GeC5Si2 (Cm, No. 8); DFT-PBE; computed minimum vertical band gap 1.741 eV
InGa2PAs2 (P3m1, No. 156), (11-20) surface plane, 8.2 Å film; DFT (r2SCAN); computed minimum vertical band gap 1.608 eV
Ga5P4As (Cm, No. 8), (010) surface plane, 3.9 Å film; HSE06@PBE; computed minimum vertical band gap 2.712 eV; vs experiment: GaP0.8As0.2 (alloy, F-43m): smallest direct gap 2.44 eV (polycrystal, 1e+17 carriers per cm³, 300 K, electroreflectance)
half-Heusler YNiBi; hybrid DFT (HSE06); computed minimum vertical band gap 1.440 eV
BiSbSe2Te (R3m, No. 160), two-dimensional crystal, 3 layers; HSE06@PBE; computed minimum vertical band gap 0.847 eV; vs experiment: bulk BiSbSe2Te (tetradymite solid solution, R-3m): band gap 0.3 eV (77 K, scanning tunneling spectroscopy)
MgCd3O4 (Amm2, No. 38), (010) surface plane, 13.0 Å film; hybrid DFT (HSE06); computed minimum vertical band gap 1.644 eV
rock-salt SnSe, (001) surface plane, 14.9 Å film; hybrid DFT (HSE06); computed minimum vertical band gap 0.203 eV; vs experiment: bulk SnSe (orthorhombic, Pnma): smallest direct gap 1.2 eV (300 K)
CsGaS2-mC16 (C2/c), (001) surface, 11.0 Å film; rSCAN; computed minimum vertical band gap 3.020 eV